Computed values

| Formula | Space group | System | Method | Remark | Result | experimental value |
|---|---|---|---|---|---|---|
| Y-Sc-Rh compound YSc₂Rh₃ | P4/mmm | - | r²SCAN | - | electronic density of states near the Fermi level (within about 0.4 eV) 0.416 states/eV per atom | - |
| half-Heusler HfRuSb | - | V(Hf)⁰ center, cell size N_atoms = 24 | r2SCAN+rVV10 | - | electronic density of states near the Fermi level (within about 0.4 eV) 0.785 states/eV per atom | - |
| ordered Hf₀.₅Zr₀.₅IrSb | P4̄2m | - | PET-OMat-S (machine-learned potential) | - | cell volume per atom 21.8 Å³ per atom | - |
| cubic SrTiO3 | Pm-3m | - | M08-SO | - | computed largest eigenvalue gap in the neighborhood of the Fermi level 6.502 eV; computed electronic gap between occupied and empty levels 6.502 eV | band gap 3.2 eV (powder, photoelectrochemical photocurrent spectrum) |
| RbNiBr₃ (rubidium nickel tribromide) | P6₃/mmc | - | HSEsol | not the ground state | maximum atom-resolved spin moment 1.624 μB | - |
| Co-Pt-Pd compound CoPt₂Pd₂ | I4/mmm | (110) surface plane, 7.6-Å-thick slab | PBEsol | - | electronic density of states near the Fermi level (within about 0.2 eV) 1.274 states/eV per atom; electron spin polarization in an energy window around EF -22.23 %; maximum atom-resolved spin moment 2.055 μB | - |
| ordered Cd₀.₂Hg₀.₈S₀.₄Se₀.₆(100) slab | Imm2 | 4.3-Å-thick slab | HISS | doubtful: it includes the strain energy of another functional's geometry | specific surface energy 0.18 J/m2 | - |
| SrBiO₂Br(110) slab | P2₁/m | 10.8-Å-thick slab | HSEsol | - | EA 2.47 eV | - |
| Sr3Pd3Ga2Sn | Amm2 | - | LDA | doubtful: it includes the strain energy of another functional's geometry | mixing enthalpy with respect to P6̄2m SrPdGa and P6̄2m SrPdSn 11.97 meV per atom | - |
| MoN (molybdenum mononitride) | P3m1 | Re(Mo) center, 1 out of 18 | OFR2 | doubtful: it includes the strain energy of another functional's geometry | energy of substitution 2.00 eV | - |
| MAX-phase Zr₂InN | - | Al(In) center, 1 out of 8 | r²SCAN | - | cell length a 3.283 Å; c lattice constant 14.87 Å; average nearest-neighbor distance at the 12-coordinate dopant site 3.181 Å; relative change in mean atomic volume -0.750 % | - |
| TiSiC2 | P3m1 | Ga substituting for Si, 1 in 9 | LDA | doubtful: it includes the strain energy of another functional's geometry | energy of substitution 2.14 eV | - |
| ordered TiNi₆Al₀.₅Ga₀.₅ | I4/mmm | - | OFR2 | doubtful: it includes the strain energy of another functional's geometry | mixing enthalpy with respect to P4/mmm TiNi₆Ga and P4/mmm TiNi₆Al 0.484 meV per atom | - |
| KPbF2Br | Cmcm | (110) surface, 10.8 Å film | r²SCAN | - | ionization potential (IP) 5.59 eV | - |
| β-distrontium silicate | P2₁/c | S(O) center (site 3 of 4), 1 out of 16 | PBEsol | - | energy of substitution 3.60 eV | - |
| W₂Mo₂NbCrC₆ | Cm | - | LAK | - | electronic density of states near the Fermi level (within about 0.4 eV) 0.326 states/eV per atom | - |